1. Rb4ZrSe4 in P-43m, +1% biaxial strain parallel to (110): HSE06@PBE calculated energy gap 3.56 eV
2. TiCoRu3Si10 in R3m, on the lattice of TiCoNi3Si10: vdW-DF calculated energy gap 0.00 eV
3. cinnabar-type HgTe: r²SCAN calculated energy gap 0.64 eV; vs observed: HgTe (F-43m): band gap 0 eV (a semimetal, at an unstated temperature)
4. anti-CdCl2-type Cs2O in R-3m: HSE06@PBE calculated energy gap 2.29 eV; vs observed: band gap 2.0 eV
5. zinc-blende InP in F-43m: B3LYP calculated energy gap 1.47 eV; vs observed: band gap 1.34 eV (zincblende, 300 K, direct)
6. CaIn2ZrO6 in R32: GGA-PBE calculated energy gap 2.54 eV
7. SnSi3C4 in P-43m, -3.6% strain along [111], no Poisson relaxation: LDA calculated energy gap 1.61 eV
8. BaPbSn2O6 in P4/mmm: PBE0@PBE calculated energy gap 3.06 eV
9. ReB2 in Pmmn: RPBE calculated energy gap 0.00 eV
10. Ru3AgS3 in P63/m, keeping the Mo3AgS3 lattice: GGA-PBE calculated energy gap 0.00 eV
11. Sn5Si3 in Cm, +2.25% shear strain between [010] and [001]: r²SCAN calculated energy gap 0.00 eV
12. GeSi2N4 in P21/m: SCAN calculated energy gap 4.21 eV